Y6MgZn3Ga2 (Cm) by SevenNet-l3i5 (machine-learned potential) => shear modulus (VRH average) 20.97 GPa, Hill Young's modulus E_H 56.37 GPa, maximum zone-centre vibrational frequency of the computational cell 204.9 cm-1, energy of mixing ΔE_mix (reference states: Y3Zn2Ga and Y3Mg2Ga, both in space group P-3m1) -3.286 meV/atom, isotropic Poisson ratio (VRH) 0.344, polycrystalline P-wave velocity 4.099 km/s
BiLaBa (I4/mmm) by MACE-MPA-0 (machine-learned potential) => shear modulus (VRH average) 15.11 GPa, Hill Young's modulus E_H 38.06 GPa, c11 41.36 GPa, c12 16.93 GPa, c13 17.22 GPa, c33 53.54 GPa
Nb8Co (I4/mmm) by PET-OMat-S (machine-learned potential) => shear modulus (VRH average) 33.09 GPa, Hill Young's modulus E_H 93.48 GPa, c11 256.0 GPa, c12 132.9 GPa, c13 143.9 GPa, c33 247.5 GPa
CuAg5Au6 (Immm) by PET-OMAD-S (machine-learned potential) => shear modulus (VRH average) 35.80 GPa, Hill Young's modulus E_H 98.97 GPa, isotropic Poisson ratio (VRH) 0.382, polycrystalline P-wave velocity 3.526 km/s, transverse elastic wave velocity in the polycrystal 1.540 km/s, θ_D from the mean sound velocity 203.9 K
ZnPdHo2 (P4/mmm) by SevenNet-l3i5 (machine-learned potential) => shear modulus (VRH average) 19.09 GPa, Hill Young's modulus E_H 53.02 GPa, c11 111.1 GPa, c12 66.01 GPa, c13 65.18 GPa, c33 100.4 GPa
Pt2AuCu2Pd3 (C2/m) by EAM (force field) => shear modulus (VRH average) 55.77 GPa, Hill Young's modulus E_H 153.3 GPa, maximum zone-centre vibrational frequency of the computational cell 225.0 cm-1, energy of mixing ΔE_mix (reference states: Pt2AuCu5 and Pt2AuPd5, both in space group I4/mmm) 1.849 meV/atom, isotropic Poisson ratio (VRH) 0.375, polycrystalline P-wave velocity 4.292 km/s
CaC2N2S2 (C2/c) by DFT-PBEsol => shear modulus (VRH average) 18.27 GPa, Hill Young's modulus E_H 46.01 GPa, isotropic Poisson ratio (VRH) 0.259, polycrystalline P-wave velocity 5.032 km/s, transverse elastic wave velocity in the polycrystal 2.870 km/s, θ_D from the mean sound velocity 371.5 K
SiBiTe3 (R-3) by PET-OMAD-S+D3(BJ) (machine-learned potential) => shear modulus (VRH average) 18.00 GPa, Hill Young's modulus E_H 46.15 GPa, c11 61.94 GPa, c12 19.21 GPa, c13 26.23 GPa, c33 50.79 GPa
Ag2CO3 (P21/m) by DFT (r2SCAN) => shear modulus (VRH average) 17.16 GPa, Hill Young's modulus E_H 47.41 GPa, isotropic Poisson ratio (VRH) 0.382, polycrystalline P-wave velocity 3.834 km/s, transverse elastic wave velocity in the polycrystal 1.677 km/s, θ_D from the mean sound velocity 242.8 K
PbS (P63/mmc) by DFT (r2SCAN) => shear modulus (VRH average) 27.44 GPa, Hill Young's modulus E_H 70.83 GPa, c11 77.60 GPa, c12 38.46 GPa, c13 42.53 GPa, c33 114.9 GPa [experiment: PbS (Fm-3m): shear modulus 27.9 GPa (isotropic average of measured elastic constants); PbS (galena, Fm-3m): Young's modulus 83.3 GPa]
AlPtW4MoTi (Pm) by EAM (force field) => shear modulus (VRH average) 102.3 GPa, Hill Young's modulus E_H 271.1 GPa, maximum zone-centre vibrational frequency of the computational cell 395.3 cm-1, energy of mixing ΔE_mix (reference states: TiMo5PtAl and TiW5PtAl, both in space group Pmm2) -0.201 meV/atom, isotropic Poisson ratio (VRH) 0.326, polycrystalline P-wave velocity 5.382 km/s
Pd2PtNi7Co2 (I4mm) by PET-OMat-S (machine-learned potential) => shear modulus (VRH average) 83.88 GPa, Hill Young's modulus E_H 219.4 GPa, maximum zone-centre vibrational frequency of the computational cell 265.6 cm-1, isotropic Poisson ratio (VRH) 0.308, polycrystalline P-wave velocity 5.301 km/s, transverse elastic wave velocity in the polycrystal 2.792 km/s
Li2ThBr6 (P-31m) by MACE-MPA-0+D3(BJ) (machine-learned potential) => shear modulus (VRH average) 7.82 GPa, Hill Young's modulus E_H 19.95 GPa, c11 35.04 GPa, c12 10.11 GPa, c13 5.55 GPa, c33 24.22 GPa
Fe3Ru6Ti2HfC3 (C2/m) by PET-OMat-S (machine-learned potential) => shear modulus (VRH average) 155.3 GPa, Hill Young's modulus E_H 383.6 GPa, maximum zone-centre vibrational frequency of the computational cell 738.0 cm-1, energy of mixing ΔE_mix (reference states: HfRu2FeC and TiRu2FeC, both in space group P4/mmm) 2.026 meV/atom, isotropic Poisson ratio (VRH) 0.235, polycrystalline P-wave velocity 6.800 km/s
GaTi3Zr3Sb2 (P-62m) by MACE-MPA-0 (machine-learned potential) => shear modulus (VRH average) 61.48 GPa, Hill Young's modulus E_H 157.1 GPa, c11 190.8 GPa, c12 90.11 GPa, c13 84.13 GPa, c33 164.1 GPa
Cu2K4AsSb (Amm2) by DFT-PBEsol => shear modulus (VRH average) 9.65 GPa, Hill Young's modulus E_H 25.12 GPa, isotropic Poisson ratio (VRH) 0.301, polycrystalline P-wave velocity 3.169 km/s, transverse elastic wave velocity in the polycrystal 1.690 km/s, θ_D from the mean sound velocity 181.9 K
GaInAl2TeSeS2 (Pm) by DFT (r2SCAN) => shear modulus (VRH average) 13.88 GPa, Hill Young's modulus E_H 36.61 GPa, maximum zone-centre vibrational frequency of the computational cell 408.5 cm-1, isotropic Poisson ratio (VRH) 0.319, polycrystalline P-wave velocity 3.692 km/s, transverse elastic wave velocity in the polycrystal 1.904 km/s
InK4Cl5 (I4/m) by PET-OMAD-S (machine-learned potential) => shear modulus (VRH average) 8.84 GPa, Hill Young's modulus E_H 22.97 GPa, c11 37.88 GPa, c12 11.72 GPa, c13 7.33 GPa, c33 43.15 GPa
NiMn5Pd2Pt4Fe4 (P2/m) by PET-OMat-S (machine-learned potential) (remark: not the ground state) => shear modulus (VRH average) 73.45 GPa, Hill Young's modulus E_H 188.4 GPa, maximum zone-centre vibrational frequency of the computational cell 264.7 cm-1, energy of mixing ΔE_mix (reference states: Fe2Pt2PdNi3 and Fe2Pt2PdMn3, both in space group C2/m) -31.61 meV/atom, isotropic Poisson ratio (VRH) 0.282, polycrystalline P-wave velocity 4.536 km/s
Al3AgLa3Ge2 (P-62m) by SevenNet-0 (machine-learned potential) => shear modulus (VRH average) 9.35 GPa, Hill Young's modulus E_H 26.61 GPa, c11 57.75 GPa, c12 52.60 GPa, c13 55.75 GPa, c33 96.47 GPa
Hf3Zr5C2N2 (C2) by MACE-MPA-0 (machine-learned potential) => shear modulus (VRH average) 78.21 GPa, Hill Young's modulus E_H 200.0 GPa, maximum zone-centre vibrational frequency of the computational cell 510.2 cm-1, energy of mixing ΔE_mix (reference states: Zr4CN and Hf4CN, both in space group I-4m2) -2.577 meV/atom, isotropic Poisson ratio (VRH) 0.279, polycrystalline P-wave velocity 5.387 km/s
FeMn2 (C2/c) by MEAM (force field) => shear modulus (VRH average) 38.06 GPa, Hill Young's modulus E_H 104.9 GPa, isotropic Poisson ratio (VRH) 0.378, polycrystalline P-wave velocity 5.077 km/s, transverse elastic wave velocity in the polycrystal 2.250 km/s, θ_D from the mean sound velocity 328.4 K
ScLaO3 (P-6m2) by MACE-MPA-0 (machine-learned potential) => shear modulus (VRH average) 37.37 GPa, Hill Young's modulus E_H 100.8 GPa, c11 171.6 GPa, c12 111.2 GPa, c13 40.74 GPa, c33 276.0 GPa
Pd8Pt4TiZr3 (I4/mmm) by PET-OMAD-S (machine-learned potential) => shear modulus (VRH average) 92.91 GPa, Hill Young's modulus E_H 240.2 GPa, maximum zone-centre vibrational frequency of the computational cell 199.9 cm-1, energy of mixing ΔE_mix (reference states: ZrPtPd2 and TiPtPd2, both in space group P4/mmm) 3.629 meV/atom, isotropic Poisson ratio (VRH) 0.293, polycrystalline P-wave velocity 4.913 km/s